SnGeO4 [Cmmm, orthorhombic], +3% isotropic strain within the (001) plane; rev-vdW-DF2; atomic volume 11.8 Å³/atom
PtInSn intermetallic [P-4m2, tetragonal]; PBEsol; atomic volume 21.9 Å³/atom
indium aluminum antimonide InAlSb2 [P-4m2, tetragonal]; r2SCAN+rVV10; atomic volume 31.9 Å³/atom
NbSiC2 [R3m, rhombohedral]; PBE; atomic volume 12.4 Å³/atom
tantalum tungsten nitride TaWN2 [P3m1, trigonal]; PET-OMAD-S (machine-learned potential); atomic volume 12.2 Å³/atom
cadmium zinc silicide CdZnSi [P-6m2, hexagonal], pressurized to 8 GPa; PET-MAD-S 1.6 (machine-learned potential); atomic volume 16.8 Å³/atom
mercury zinc sulfide HgZnS2 [R3m, rhombohedral], +2% isotropic strain within the (0001) plane; PET-OMat-S (machine-learned potential); atomic volume 24.1 Å³/atom
lithium niobite (NbLiO2), under uniaxial strain of -2.4% in the [0001] direction; PBE; atomic volume 9.7 Å³/atom; vs experiment: unstrained NbLiO2 (P63/mmc): volume = 9.66 Å³/atom (diffraction)
double perovskite AgRb2SbCl6; TPSS; atomic volume 31.0 Å³/atom
LuGe2 [Cmmm], -1% biaxial strain in the (100) plane; SevenNet-l3i5 (machine-learned potential) (remark: doubtful: it relaxed to a cell whose proportions differ from the given one's by over 8%); atomic volume 20.1 Å³/atom
NaCsH2O2 [Pm, monoclinic]; MACE-MPA-0 (machine-learned potential) (remark: doubtful: it relaxed to a cell whose proportions differ from the given one's by over 8%); atomic volume 20.5 Å³/atom
GaB2N3 [Imm2, orthorhombic]; PBEsol; atomic volume 7.4 Å³/atom
barium lead zirconium oxide Ba4PbZr5O15 [P4/mmm, tetragonal]; r2SCAN; atomic volume 14.8 Å³/atom
niobium platinum selenide NbPtSe4 [P2/m, monoclinic]; rVV10; atomic volume 23.4 Å³/atom
Li4TeSeO8 [Amm2]; PBEsol; atomic volume 11.4 Å³/atom
SiCO4 [C2221, orthorhombic], under uniaxial strain of -2.4% in the [001] direction; MACE-MPA-0 (machine-learned potential); atomic volume 10.4 Å³/atom